DFT results

* GaBP2 in R3m, #160: DFT-LDA mean atomic volume 15.6 A^3/atom
* KTl2InF4 in Pm: GGA-PBEsol effective mass of electrons 0.54 m_0
* Hf2ZrInC in P4/mmm, #123: PET-OMat-S (machine-learned potential) K0 137 GPa
* rhombohedral BaTiO3 in R3m: DFT-LDA mean atomic volume 12.4 A^3/atom [observed: volume 12.84 Å³/atom (diffraction)]
* Ti3Ru2PtFe3Al3 in Imm2, #44: HSEsol mean atomic volume 12.8 A^3/atom
* SnCO2Cl in C2/m: TPSSh computed VBM–CBM gap 3.27 eV
* Mg2Si (magnesium silicide) in Fm-3m, #225, -1% uniaxial strain along [111]: HSE06 hybrid DFT computed minimum direct band gap 2.540 eV, energy relative to the unstrained structure 0.785 meV per atom, uniaxial normal stress (compression negative) -1.190 GPa [observed: unstrained Mg2Si (Fm-3m): smallest direct gap 2.17 eV]
* ZrHfZn4 in F-43m: r2SCAN+rVV10 computed VBM–CBM gap 0.00 eV
* CuZn2AlS4 in I-4: r2SCAN+D4 effective mass of electrons 0.22 m_0
* Y2Ir2Li in Immm, #71: HSE06 hybrid DFT mean atomic volume 19.7 A^3/atom
* BN in F-43m, +3% shear strain between [110] and [001]: SCAN+rVV10 energy relative to the unstrained structure 7.707 meV per atom, shear stress 14.09 GPa
* MgTi2Rh3 in P4/mmm, #123: r2SCAN meta-GGA (ρλ)_c 46.09 10⁻¹⁶ Ω m²